{"compound": "Hf5Se4", "space_group": "No. 87", "method": "PBEsol", "formation energy from the elements [eV/atom]": -1.03}
{"compound": "AlPd3", "space_group": "No. 221", "method": "r²SCAN", "remark": "doubtful: it includes the strain energy of another functional's geometry", "formation energy from the elements [eV/atom]": -0.61}
{"compound": "MgAg2GeS4", "space_group": "No. 121", "method": "HSE06", "calculated minimum vertical band gap [eV]": 2.079}
{"compound": "Cu6PbO8", "space_group": "No. 225", "system": "pressurized to 6 GPa", "method": "r²SCAN", "average volume per atom [Å³/atom]": 12.7}
{"compound": "TiWMoCo", "space_group": "No. 44", "system": "lattice parameters set to TiNbMoCo values", "method": "vdW-DF-cx", "magnetic moment per atom [μB/atom]": 0.30}
{"compound": "Sn5SSe3Te", "space_group": "No. 107", "method": "PET-OMAD-S (machine-learned potential)", "average volume per atom [Å³/atom]": 26.9}
{"compound": "Ca2LaYIn4Si4", "space_group": "C2/m", "method": "r²SCAN", "density of states N(E) averaged over approximately EF ± 0.4 eV [states/eV per atom]": 0.350}
{"compound": "WCu3Al2", "space_group": "No. 194", "method": "optB88-vdW", "density of states N(E) averaged over approximately EF ± 0.4 eV [states/eV per atom]": 0.460}
{"compound": "Co9AgCu2", "space_group": "P-1", "system": "P-1 order with 50% unlike pairs", "method": "PBEsol", "average volume per atom [Å³/atom]": 11.1}
{"compound": "rutile WO2", "space_group": "P42/mnm", "system": "at 4.5 GPa", "method": "PET-MAD-S 1.6 (machine-learned potential)", "average volume per atom [Å³/atom]": 10.8, "observed": "WO2 (P21/c) at ambient pressure: volume = 11.09 Å³/atom (diffraction)"}
{"compound": "α-Ti3C2Si", "system": "pressurized to 6 GPa", "method": "HSE06", "density of states N(E) averaged over approximately EF ± 0.4 eV [states/eV per atom]": 0.245}
{"compound": "Ag5Cu4Ge2Sb", "space_group": "No. 156", "system": "lattice parameters set to Ni5Cu4Ge2Sb values", "method": "PBEsol", "average nearest-neighbor distance [Å]": 2.403, "mean radius of the first coordination shell around the silver site [Å]": 2.670}
{"compound": "BaCaSn2O6", "space_group": "No. 123", "method": "GW (G0W0@HSE06)", "calculated minimum vertical band gap [eV]": 3.690}
{"compound": "Ta5CoRu5Pt", "space_group": "No. 44", "method": "LDA", "density of states N(E) averaged over approximately EF ± 0.4 eV [states/eV per atom]": 0.787}
{"compound": "W6CoPtNi4", "space_group": "No. 38", "system": "-1.5% equibiaxial strain in (100)", "method": "OFR2", "density of states N(E) averaged over approximately EF ± 0.4 eV [states/eV per atom]": 0.777, "ΔE vs. the undeformed cell [meV per atom]": 12.17, "mean in-plane stress σ∥ (positive = tensile) [GPa]": -9.774}
{"compound": "Mg4CdS4Te", "space_group": "No. 87", "method": "SevenNet-l3i5 (machine-learned potential)", "bulk modulus B0 [GPa]": 68}
{"compound": "H4Pb2CuO4Br2", "space_group": "No. 99", "system": "lattice parameters set to H4Pb2CuO4Cl2 values", "method": "PBEsol", "R at 589 nm [%]": 17.23, "index of refraction at 589 nm": 2.419, "k at 589 nm": 0.034, "index of refraction at 193 nm": 2.183, "k at 193 nm": 1.612}
{"compound": "D019 WCo3", "method": "PET-OMat-S (machine-learned potential)", "average volume per atom [Å³/atom]": 11.5, "observed": "volume = 11.69 Å³/atom (diffraction)"}
{"compound": "F", "space_group": "No. 166", "system": "pressurized to 2 GPa", "method": "rVV10", "remark": "doubtful: two programs disagree under rVV10", "average volume per atom [Å³/atom]": 12.3}
{"compound": "NbSe2", "space_group": "No. 88", "method": "HSE06", "average volume per atom [Å³/atom]": 23.4, "observed": "NbSe2 (P-6m2): volume = 21.56 Å³/atom (diffraction)"}
{"compound": "RbNaMnH6", "space_group": "F-43m", "system": "on the lattice of KNaMnH6", "method": "WC", "effective mass of electrons [m₀]": 2.10}
{"compound": "La2Si2O7", "space_group": "C2/m", "method": "MS1", "calculated minimum vertical band gap [eV]": 5.237}
{"compound": "TiCu2Zn", "space_group": "No. 123", "system": "lattice parameters set to MnCu2Zn values", "method": "PBEsol", "density of states N(E) averaged over approximately EF ± 0.4 eV [states/eV per atom]": 0.711}
{"compound": "LiAgHgSiTe4", "space_group": "No. 7", "method": "SevenNet-l3i5 (machine-learned potential)", "Voigt–Reuss–Hill shear modulus [GPa]": 10.76, "VRH-averaged elastic modulus E [GPa]": 28.64, "Poisson's ratio from the Hill-averaged bulk and shear moduli": 0.331, "polycrystalline P-wave velocity [km/s]": 2.768, "transverse elastic wave velocity in the polycrystal [km/s]": 1.393, "θD from the mean sound velocity [K]": 146.5}